{"compound": "FeB-type HfSi", "space_group": "Pnma", "system": "(100) surface, 6.9 Å film", "method": "SevenNet-l3i5 (machine-learned potential)", "γ_surf [J m-2]": 2.3}
{"compound": "cubic CdTe(110)", "system": "9.3 Å film", "experiment": "ionisation energy 5.79 eV (single crystal, (110) face, 1x1 surface)", "method": "HSE06@PBE", "ionization energy [eV]": 5.7}
{"compound": "NbAs₂(100)", "space_group": "C2/m", "system": "4.1 Å film", "experiment": "bulk NbAs2 (C2/m): band gap 0 eV (a metal, no gap)", "method": "revPBE", "computed energy gap [eV]": 0.0}
{"compound": "NbMoSe₄", "space_group": "Cm", "system": "neutral antisite selenium on the molybdenum sublattice (Se_Mo), 36-atom cell", "method": "PBE+D3(BJ)", "average outward breathing displacement of the defect's nearest neighbours [Å]": 0.128, "max. displacement of host atoms [Å]": 0.221}